DFT results

Crystal	Space group	Case	Method	Result	lab value
ramsdellite MnO2	Pnma	-1.5% biaxial strain in the (001) plane	PBE	lattice parameter a 9.153 angstrom; b lattice parameter 2.827 angstrom; unit-cell edge length c 4.699 angstrom; D_calc 4.749 g/cm³; mean distance to the closest neighbouring atom 1.884 angstrom; shortest O–neighbor distance in the first coordination shell 1.877 angstrom	MnO2 (Pnma): a = 9.269 Å (single crystal, 295 K, single-crystal X-ray diffraction, on the paper's own axes); unstrained MnO2 (ramsdellite, Pnma): density = 4.87 g/cm³ (X-ray density)
SbIn	C2/m	-	PBEsol	D_calc 7.472 g/cm³; mean distance to the closest neighbouring atom 3.181 angstrom; lattice parameter a 4.991 angstrom; b lattice parameter 3.944 angstrom; unit-cell edge length c 5.364 angstrom; conventional unit cell angle β 95.30 °	SbIn (zincblende, F-43m): density = 5774 kg/m³ (300 K)